hcp Cu [P63/mmc] by GGA-PBE => theoretical band gap 0.00 eV; vs experiment: Cu (Fm-3m): band gap = 0 eV (a metal, no gap)